DFT results

KTlCdSiS4 (I222) was studied in HSE, where its average volume per atom equals 24.9 Å³ per atom. Li2Al2SeTe3 (C2) was studied in GGA-PBEsol, where its average volume per atom equals 27.7 Å³ per atom. B5P2AsSb2 (C2) was studied in GGA-PBEsol, where its average volume per atom equals 14.2 Å³ per atom. Experiment gives unstrained Ba2MnP2O8 (P21/c) a volume of 14.89 Å³/atom (diffraction). Ba2MnP2O8 (C2/m) (-0.8% biaxial strain in the (001) plane) was studied in GGA-PBEsol, where its average volume per atom equals 16.0 Å³ per atom. Within GFN1-xTB (tight binding), Si3C4 (C2/m) is found to have an average volume per atom of 10.6 Å³ per atom. Within PET-OMat-S (machine-learned potential), intermetallic LiNbFeSn (F-43m) (+0.5% biaxial strain in the (001) plane) is found to have an average volume per atom of 14.7 Å³ per atom. hafnium aluminum germanide (HfAlGe) (Cmcm) (+1.5% biaxial strain in the (001) plane) was studied in r²SCAN, where its average volume per atom equals 18.0 Å³ per atom. In the lab, Cu2SrGeS4 (P32) shows a volume of 20.81 Å³/atom (diffraction). Cu2SrGeS4 (I-42m) was studied in r²SCAN, where its average volume per atom equals 20.4 Å³ per atom. AuCuPdSn (Ama2) was studied in PET-OMat-S (machine-learned potential), where its average volume per atom equals 16.8 Å³ per atom. intermetallic Ti4Mo3 (Cm) (at 5 GPa) was studied in GGA-PBEsol, where its average volume per atom equals 15.3 Å³ per atom. rocksaline MgWN2 (+1% biaxial strain in the (0001) plane) was studied in MACE-MPA-0 (machine-learned potential), where its average volume per atom equals 10.2 Å³ per atom. Measurements on CoAsS (Pca21) find a volume of 14.49 Å³/atom (diffraction). CoAsS (Pmn21) was studied in r²SCAN, where its average volume per atom equals 14.7 Å³ per atom. Within GGA-PBEsol, intermetallic AgAuAl (Amm2) is found to have an average volume per atom of 16.0 Å³ per atom. Within SevenNet-0 (machine-learned potential), Pb2LiCuS2F2 (P-4m2) is found to have an average volume per atom of 17.3 Å³ per atom. HfZr3Se12 (Cm) was studied in HSE06+D3, where its average volume per atom equals 24.1 Å³ per atom. In the lab, Cs2PdF6 (Fm-3m) shows a volume of 20.25 Å³/atom (diffraction). Within SCAN+rVV10, Cs2PdF6 (Fm-3m) is found to have an average volume per atom of 19.2 Å³ per atom. Within GGA-PBEsol, LuBiC3N6 (R3) (+2% biaxial strain in the (0001) plane) is found to have an average volume per atom of 16.8 Å³ per atom. Within r²SCAN, MgGaAlS3Se (Cc) is found to have an average volume per atom of 22.9 Å³ per atom. Within GGA-PBEsol, cadmium mercury zinc telluride (Cd3Hg2ZnTe6) (P3m1) (+1.6% biaxial strain in the (0001) plane) is found to have an average volume per atom of 33.7 Å³ per atom. niobium carbide (NbC2) (P6/mmm) was studied in HSEsol, where its average volume per atom equals 8.6 Å³ per atom. intermetallic Ta3W3Mo2 (Immm) (+2.4% uniaxial strain along [001]) was studied in HISS, where its average volume per atom equals 16.5 Å³ per atom. Within HSE, intermetallic LuIn2 (P6/mmm) is found to have an average volume per atom of 24.4 Å³ per atom. SrPdPO6 (P312) was studied in BLYP, where its average volume per atom equals 13.2 Å³ per atom. In experiments on unstrained Ti5Te4 (I4/m), the volume is 21.65 Å³/atom (diffraction). Within r²SCAN, titanium telluride (Ti5Te4) (I4/m) (-0.8% biaxial strain in the (100) plane) is found to have an average volume per atom of 21.6 Å³ per atom. beta-InSe (P63/mmc) (at 1 GPa) was studied in r²SCAN+D3(BJ), where its average volume per atom equals 28.7 Å³ per atom. tantalum vanadium carbide (Ta3VC4) (Pm-3m) was studied in PET-MAD-S 1.6 (machine-learned potential), where its average volume per atom equals 10.7 Å³ per atom. intermetallic MgAu5Ag2 (I4/mmm) was studied in PET-MAD-S 1.6 (machine-learned potential), where its average volume per atom equals 17.6 Å³ per atom. Within GGA-PBEsol, calcium tin telluride (CaSn2Te3) (P-3m1) (-2% biaxial strain in the (0001) plane) is found to have an average volume per atom of 30.8 Å³ per atom. Hf4Ta4MnRu7 (P-43m) was studied in r²SCAN, where its average volume per atom equals 16.0 Å³ per atom. Within GFN1-xTB (tight binding), SnMo3S2Se6 (P-6m2) (remark: doubtful: it relaxed to a cell whose proportions differ from the given one's by over 8%) is found to have an average volume per atom of 19.2 Å³ per atom. Within MACE-MPA-0 (machine-learned potential), lead tin sulfide (PbSn2S3) (P-3m1) is found to have an average volume per atom of 25.8 Å³ per atom. Al2SeSCl2 (Pm) (+1.2% uniaxial strain along [010]) was studied in r²SCAN+D3(BJ), where its average volume per atom equals 24.5 Å³ per atom.